Computed values

r2SCAN meta-GGA run on GeTi2O6 (C2) finished: formation enthalpy = -2.72 eV/atom
PBE+D3(BJ) run on GaInS2 (#187) finished: cell parameter a = 3.728 Å, unit cell dimension c = 15.72 Å, mass density = 4.364 g/cm^3, mean NN distance = 2.441 Å, shortest Ga nearest-neighbour distance = 2.382 Å, first-shell Ga bond distance (max.) = 2.453 Å
PET-MAD-S 1.6 (machine-learned potential) run on Ca3PSb (#25), (010) biaxial strain, ε = -1.5% finished: cell volume per atom = 33.7 Å3/atom
PBE+U run on AlFeO5Ti (#36) finished: cell volume per atom = 11.1 Å3/atom
MACE-MPA-0 (machine-learned potential) run on Cu3NiPt2 (#164) finished: formation enthalpy = -0.06 eV/atom
MACE-MPA-0 (machine-learned potential) run on wurtzite CGe (#186) finished: total energy with respect to the Cm structure = -287.3 meV atom⁻¹
r2SCAN meta-GGA run on cubic F3KZn finished: cell volume per atom = 13.3 Å3/atom [experiment: volume 13.29 Å³/atom (diffraction)]
DFT (PBE) run on HfN (#225), keeping the TiN lattice finished: bulk modulus K = 553 GPa [experiment: unstrained HfN (rock salt, Fm-3m): bulk modulus 306 GPa]
vdW-DF run on TiNbGe2Si2 (F222) finished: DOS near E_F (about ±0.2 eV) = 0.345 states/eV per atom
PET-OMat-S (machine-learned potential) run on In2AlP2Sb (Imm2), on the lattice of In2AlAs2Sb (remark: without LO-TO splitting) finished: highest Γ-point phonon frequency = 326 cm⁻¹
DFT (PBEsol) run on Pb2ZrGeN4 (Cm), at 10 GPa finished: first-shell Ge bond distance (max.) = 1.854 Å, relative volume change = -9.169 %
HSE06@PBE run on As2Ga3P (#8), -2% uniaxial strain parallel to [010] finished: calculated smallest direct gap = 1.310 eV
DFT (PBE) run on As2GaHgZn (#10) finished: mass density = 7.250 g/cm^3, mean NN distance = 2.718 Å, cell parameter a = 5.435 Å, lattice constant b = 3.668 Å, unit cell dimension c = 5.789 Å, angle between the a and c axes of the conventional cell = 105.5 degrees
r2SCAN meta-GGA run on Ge2SeTe (#11), sheared by +2.4% between the [010] and [100] axes finished: calculated band gap = 0.34 eV
DFT (PBE) run on rutile O2Ta (#136) finished: mass density = 9.825 g/cm^3, mean NN distance = 2.024 Å, cell parameter a = 5.000 Å, unit cell dimension c = 2.879 Å, Ta-site bond length averaged over the 6 nearest neighbours = 2.066 Å [experiment: density 10 g/cm³ (tetragonal, 298 K), a = 4.71 Å (δ, tP6)]
AM05 run on α-CW (remark: without LO-TO splitting) finished: highest Γ-point phonon frequency = 631 cm⁻¹
PET-OMat-S (machine-learned potential) run on NbO3Pb (#221) (remark: without LO-TO splitting) finished: highest Γ-point phonon frequency = 518 cm⁻¹
DFT (PBE) run on CrN2Zr (#123) finished: net magnetic moment μ = 0.73 μB/atom
HSE06@PBE run on CaO6Sb2 (#162), keeping the PbSb2O6 lattice finished: calculated band gap = 4.34 eV [experiment: unstrained CaO6Sb2 (P-31m): band gap 5.0 eV (powder, optical)]
DFT-LDA run on CuInSn (#107) finished: cell volume per atom = 19.7 Å3/atom
r2SCAN meta-GGA run on CGe7Si8 (#5) finished: cell volume per atom = 19.5 Å3/atom
GFN1-xTB (tight binding) run on Sn4SiGe5 (Imm2), +3% biaxial strain in the (001) plane, other dimensions held finished: E_strain = 21.22 meV atom⁻¹, average in-plane normal stress (+ tensile, − compressive) = 3.821 GPa
DFT-LDA run on TaPtS4 (P2/m) finished: formation enthalpy = -0.81 eV/atom
HSE06 hybrid DFT run on Hf2SSe3 (#156), +2.4% uniaxial strain parallel to [11-20] finished: calculated band gap = 1.12 eV [experiment: unstrained Hf2SSe3 (alloy, P-3m1): band gap 1.35 eV (300 K, optical absorption edge)]